DFT results

MnP-type VAs, (001) surface, film thickness 9.4 Å / DFT (PBEsol) / WF 4.69 eV
NbWSe₄ [C2/m], two-dimensional structure, 1-layer / r²SCAN+rVV10 / WF 5.51 eV
PdNiSi₂ [Pmc2₁], (010) surface, film thickness 5.8 Å / DFT (PBE) / WF 4.18 eV
fluorite-type LaH2 [Fm-3m], (311) surface, 10.1 Å film / WC / WF 2.21 eV
rhombohedral graphite (C) [R3̄m], two-dimensional structure, 1-layer / r²SCAN+rVV10 (remark: doubtful) / WF 4.28 eV; vs measured: C (graphene, P63/mmc): work function 4.34 eV (monolayer, film)
ZrMoN2 [P-6m2], (11-20) surface, 8.9 Å film / DFT (PBEsol) / WF 3.77 eV
ordered CdS₀.₅Se₀.₅ [P4/mmm], (110) surface, film thickness 13.8 Å / DFT (PBEsol) / WF 5.09 eV
MgIn [P4/mmm], (101) surface, 13.1 Å film / DFT (PBE) / WF 3.74 eV
VTaC₂, (112̄0)-cut slab, ≈9-Å-thick layer, film plane {110} in the underlying cubic frame, outermost V exchanged for Hf / DFT (PBEsol) / WF 3.79 eV
Pd2PtCo3O6 [C2/m], (100) surface, 6.3 Å film / optB88-vdW / WF 5.47 eV
ordered WTe₀.₂₅Se₁.₇₅, two-dimensional structure / DFT-LDA (remark: doubtful) / WF 5.13 eV
ordered RuGe₀.₅Si₀.₅ [P2₁], (001) surface, film thickness 14.5 Å / DFT (PBE) / WF 4.53 eV